| Compound | Space group | System | Theory | Calculated Eg [eV] | measured |
|---|---|---|---|---|---|
| monoclinic ZnN6 | No. 5 | -3% (001) biaxial strain, out-of-plane dimension fixed | HSE06 | 4.96 | - |
| stibivanite-2M (Sb2VO5) | - | AFM, alternating (001) planes | HSE06 | 3.50 | - |
| rhombohedral gallium(III) sulfide | No. 166 | at p = 3 GPa | M08-SO | 2.94 | Ga2S3 (monoclinic, Cc) at ambient pressure: band gap = 3.05 eV (single crystal, 300 K, thermoreflectance) |
| Mg3Cd2HgSe6 | P3m1 | at 8 GPa | r2SCAN | 1.46 | - |
| trigonal PtZrSe2Te2 | No. 164 | - | HSE12 | 0.00 | - |
| cubic AlPdTcTi | No. 216 | - | sX-LDA | 0.00 | - |
| cubic ZnAuY2 | No. 225 | - | HSE06 | 0.00 | - |
| tetragonal CoRhSr2Si2 | No. 115 | - | HSE06 | 0.00 | - |